DFT results

1. ScInAlN3 (Imm2): GGA-PBEsol min. optical phonon freq. at Γ (imag. as negative) -98.56 cm⁻¹
2. ordered SnS0.75Se0.25 (Imm2), -1% uniaxial strain along [100]: rev-vdW-DF2 atomic volume 24.7 Å³/atom
3. BiTeCl (P63mc), -0.75% uniaxial strain along [0001]: r²SCAN+D3(BJ) average electron effective mass 0.22 m_e; vs experiment: BiTeCl (P63mc): electron mass 0.191 m_e (doped, in the basal plane, Shubnikov-de Haas oscillations)
4. TiTa2C3 (Cmcm): GGA-PBEsol formation enthalpy -0.80 eV per atom
5. SrSc2ZrO6 (R32): GGA-PBE formation enthalpy -3.23 eV per atom
6. In3P2As (I-4m2): GW (G₀W₀@PBE) computed direct band gap 0.950 eV
7. ordered Ta0.75Nb0.25Ru (Pmmm): GGA-PBEsol DOS near EF (about ±0.2 eV) 0.842 states/eV per atom
8. wurtzite zinc sulfide (P63mc), -1.2% biaxial strain in the (11-20) plane: GGA-PBE strain perpendicular to the (11-20) plane 0.999 %
9. TiCo2Al2 (I4/mmm): DFT-LDA magnetic moment 0.46 μ_B/atom
10. Sc3AlO6 (R3), on the lattice of Ga3AlO6: GGA-PBEsol computed electronic band gap 4.65 eV
11. Cs6ZnSnS6 (Cm), -1.2% biaxial strain in the (100) plane: GGA-PBEsol atomic volume 34.9 Å³/atom
12. Li8S3O (Pm-3m), +2.25% biaxial strain in the (001) plane, other dimensions held: PBE0@PBE computed direct band gap 4.636 eV
13. Sc2InGaO6 (P-3m1), -1.6% biaxial strain in the (0001) plane: MACE-MPA-0+D3(BJ) (machine-learned potential) energy relative to the unstrained structure 7.568 meV per atom, half-trace of the in-plane stress tensor (compression negative) -6.334 GPa
14. PdPtNi6 (Pmm2), no spin: DFT-LDA (remark: doubtful: it includes the strain energy of another functional's geometry) E − E(FM start) 43.61 meV per Ni atom
15. RuPtIr4Si6 (I-42m): PET-OMat-S (machine-learned potential) (remark: doubtful: it relaxed to a cell whose proportions differ from the given one's by over 8%; without LO-TO splitting) highest optical phonon frequency at Γ 482 cm⁻¹
16. ordered Al0.2Ga0.8 (P4/nbm): GGA-PBEsol DOS near EF (about ±0.2 eV) 0.397 states/eV per atom
17. CeYIr6B4 (P6/mmm): GGA-PBEsol magnetic moment 0.01 μ_B/atom
18. CaFCl (F-43m), on the lattice of PbFCl: DFT-LDA (remark: without LO-TO splitting) highest optical phonon frequency at Γ 200 cm⁻¹
19. NiCo5Pd2 (P3m1), -3% biaxial strain in the (0001) plane: EAM (force field) energy relative to the unstrained structure 24.09 meV per atom, half-trace of the in-plane stress tensor (compression negative) -11.39 GPa
20. rock-salt hafnium carbide (Fm-3m), +1.5% biaxial strain in the (110) plane: GGA-PBE (remark: without LO-TO splitting) highest optical phonon frequency at Γ 431 cm⁻¹
21. HfNb2TiO8 (Pm), +2.4% uniaxial strain along [100]: r2SCAN meta-GGA computed electronic band gap 0.00 eV
22. Ge2Sb2SeTe4 (Cm): GGA-PBEsol shortest Sb–neighbor distance in the first coordination shell 2.906 Å, longest center-to-vertex distance in the Sb coordination polyhedron 3.133 Å
23. Fe3Si (Pm-3m): GGA-PBEsol magnetic moment 1.54 μ_B/atom; vs experiment: Fe3Si (Fm-3m): saturation moment per atom 1.2 μB (saturation magnetization)
24. Mg2TiGeO6 (R3), +0.8% biaxial strain in the (0001) plane: GGA-PBE energy relative to the unstrained structure 1.445 meV per atom, half-trace of the in-plane stress tensor (compression negative) 3.111 GPa
25. CuIn2PS2 (I-4m2): GGA-PBEsol (remark: doubtful) second-order elastic constant C44 35.75 GPa, Poisson's ratio (Voigt–Reuss–Hill average) 0.332, isotropic aggregate VP 4.728 km/s, speed of sound (shear waves, polycrystal) 2.373 km/s, θD from elastic constants 281.5 K
26. ScSr2TaO6 (Pmm2): LAK (remark: doubtful: it includes the strain energy of another functional's geometry) formation enthalpy -3.49 eV per atom
27. ordered Sn0.375Si0.625 (R3m), +2% biaxial strain in the (0001) plane: GGA-PBE strain perpendicular to the (0001) plane -0.814 %
28. FeTi2S4 (C2/m): DFT-LDA DOS near EF (about ±0.2 eV) 0.526 states/eV per atom
29. cubic SrZrO3 (Pm-3m): MACE-MPA-0 (machine-learned potential) compression modulus 157 GPa; vs experiment: SrZrO3 (Pnma): bulk modulus 157 GPa (powder, quoted from McKnight et al. and Knight and Bull)
30. PbFCl-type zirconium oxysulfide: HSE06 hybrid DFT computed direct band gap 1.630 eV
31. B2 nickel monoaluminide (Pm-3m): GGA-PBE atomic volume 12.1 Å³/atom; vs experiment: volume 11.96 Å³/atom (diffraction)
32. iron(III) tantalate (I41md): PBE+U cell parameter a 6.692 Å, unit cell dimension c 6.136 Å